First-principles data

Formula & Symmetry & Case & Method & Remark & Result & measured \\
\hline
iridium boride IrB3 & P6_3/mmc, no. 194 & (11-20) face, 5.8 Å slab & r²SCAN+SOC & doubtful: it includes the strain energy of another functional's geometry & surface energy γ 1.93 J/m2 & - \\
Ga6P2As3Sb & Pmm2, no. 25 & neutral gallium vacancy (site 3 of 4), vs. pure elements, 24 atoms/cell & GGA-PBEsol & doubtful & formation energy 3.26 eV & - \\
silver nickel sulfide AgNiS2 & P6_3/mmc, no. 194 & (11-20) face, 8.3 Å slab & HSE & - & density of states within about 0.2 eV of the Fermi energy 0.326 states/eV per atom & - \\
cadmium mercury telluride Cd2HgTe3 & Pmn2_1, no. 31 & (010) face, 13.8 Å slab & sX-LDA & - & VBM depth below vacuum 5.78 eV & - \\
hexagonal Ti5Si3 & - & tin-for-silicon substitution, site fraction 1/12 & HISS & - & density of states within about 0.4 eV of the Fermi energy 0.392 states/eV per atom & - \\
Sc-Hf-Al compound ScHf2Al9 & P4/mmm, no. 123 & gallium-for-aluminum substitution (site 4 of 4), site fraction 1/36 & MACE-MPA-0 (machine-learned potential) & - & substitution energy -0.02 eV & - \\
hafnium tantalum tin selenide HfTaSnSe6 & Cm, no. 8 & neutral interstitial hydrogen, 27 atoms per supercell & BEEF-vdW & - & density of states within about 0.4 eV of the Fermi energy 0.236 states/eV per atom & - \\
ordered GaP0.2As0.8 (100) surface & I-4m2, no. 119 & 7.9 Å slab & HSE & - & computed E_gap 1.66 eV & bulk GaP0.2As0.8 (alloy, F-43m): band gap = 1.62 eV (300 K) \\
omega-Ti & - & substitutional zirconium atom (14-fold site), site fraction 1/36 & HSE & doubtful: it includes the strain energy of another functional's geometry & substitution energy 0.34 eV & - \\
Co-Al compound Co5Al & P-62m, no. 189 & (10-10) face, 14.9 Å slab & GGA-PBEsol & - & surface energy γ 2.92 J/m2 & - \\
barium indium telluride BaIn2Te4 & P4/nbm, no. 125 & (101) face, 5.4 Å slab & vdW-DF3-opt2 & - & EA 3.75 eV & - \\
Pd-In-Bi compound Pd8In2Bi & P4/mmm, no. 123 & neutral bismuth-on-palladium antisite defect (site 1 of 3), 33 atoms per supercell & GGA-PBEsol & - & density of states within about 0.4 eV of the Fermi energy 0.307 states/eV per atom & - \\
B20 NiSi (001) surface & P2_13, no. 198 & 11.2 Å slab & LDA & - & density of states within about 0.2 eV of the Fermi energy 0.342 states/eV per atom & - \\
zirconium titanium nitride ZrTi5N6 & P4/mmm, no. 123 & neutral native nitrogen interstitial, 48 atoms per supercell & HSE12 & - & density of states within about 0.4 eV of the Fermi energy 0.280 states/eV per atom & - \\
Fe-Sn compound Fe3Sn & P6_3/mmc, no. 194 & (10-10) face, 13.9 Å slab & HSE & doubtful & WF 4.46 eV & - \\
Ti3Ir2CoInGaAl & Pm, no. 6 & - & MS-PBEl & - & net magnetization 0.04 μB per atom & - \\
BaIrGa2 & P63/mmc & - & r²SCAN+SOC & - & density of states within about 0.4 eV of the Fermi energy 0.620 states/eV per atom & - \\
HfPtS2Se2 & P3m1, no. 156 & - & HSE06+D3(BJ) & - & computed maximum gap around the Fermi energy 0.516 eV; computed HOMO-LUMO gap 0.516 eV & - \\
Sc-Ir-Rh compound Sc4Ir2Rh & R-3m, no. 166 & (10-11) face, 7.6 Å slab & r²SCAN & - & WF 2.97 eV & - \\
Pt-Ni-Al compound Pt2NiAl3 & R3m, no. 160 & gallium-for-aluminum substitution (site 1 of 3), site fraction 1/12 & r²SCAN & - & density of states within about 0.4 eV of the Fermi energy 0.477 states/eV per atom & - \\
W-Ir-Ni compound W5Ir4Ni & P4/mmm, no. 123 & (110) face, 7.7 Å slab & r²SCAN & - & surface energy γ 3.53 J/m2 & - \\
Ga4Al2PSb3As2 & P1 & - & PET-OMat-S (machine-learned potential) & - & VRH shear modulus G 32.74 GPa; isotropic Young's modulus in the Voigt–Reuss–Hill (VRH) scheme 81.48 GPa; largest normal-mode wavenumber at the simulation cell's Brillouin-zone center 349.0 cm⁻¹; ΔH_mix relative to Ga4Al2PAs5 (R3) and Ga4Al2PSb5 (R3) 16.92 meV/atom; Poisson's ratio (Hill) 0.244; empirical Vickers hardness estimate 4.943 GPa & - \\
perovskite KVF3 & Pm-3m, no. 221 & neutral fluorine vacancy, 40 atoms per supercell & TM & not the ground state; doubtful: the moment doesn't fit the electron count, so bands are partly filled on this k-mesh & net spin magnetisation per cell 24.87 Bohr magnetons; maximum spin magnetic moment on a single atom 2.751 Bohr magnetons & - \\
niobium aluminum carbide Nb3Al2C & P4_132, no. 213 & - & r²SCAN & - & ΔEf -0.58 eV per atom & - \\
bismuth molybdenum oxide Bi2MoO6 & P4_2/mnm, no. 136 & tin-for-bismuth substitution, x_Sn = 25% & HSE & - & computed HOMO-LUMO gap 0.000 eV & - \\
ordered Ta0.5Nb0.5Ge2 & C2/m, no. 12 & - & r²SCAN & - & density of states within about 0.4 eV of the Fermi energy 0.282 states/eV per atom & - \\
Zr2ZnN & Cmcm & (001) surface, 4.4 Å film & HSE & doubtful: it includes the strain energy of another functional's geometry & surface energy γ 1.63 J/m2 & - \\
In2Ga13Al9N15P9 & P31m, no. 157 & distant dopant pair & HSE & doubtful: it includes the strain energy of another functional's geometry & E_int of the pair (< 0 for attraction) -1.154 eV & - \\
Au-Ga compound AuGa & Pnma, no. 62 & - & r²SCAN & - & a 6.111 Å; b 3.655 Å; lattice parameter c 6.353 Å & a = 6.267, b = 3.421, c = 6.397 Å (diffraction, on the paper's own axes) \\
Mo-Ni-Ga compound MoNi9Ga2 & P4/mmm, no. 123 & neutral molybdenum vacancy, 48 atoms per supercell & GGA-PBEsol & - & density of states within about 0.4 eV of the Fermi energy 0.961 states/eV per atom; degree of spin polarisation around EF -8.68 %; net spin magnetisation per cell 2.472 Bohr magnetons; maximum spin magnetic moment on a single atom 0.115 Bohr magnetons & - \\
ruthenium nickel silicide RuNi4Si10 & C2/m, no. 12 & cobalt-for-nickel substitution (site 2 of 2), site fraction 1/12 & r²SCAN & - & density of states within about 0.4 eV of the Fermi energy 0.227 states/eV per atom & - \\
W-Mn compound W4Mn & I4/m, no. 87 & (100) face, 3.4 Å slab & r²SCAN & - & computed E_gap 0.00 eV & - \\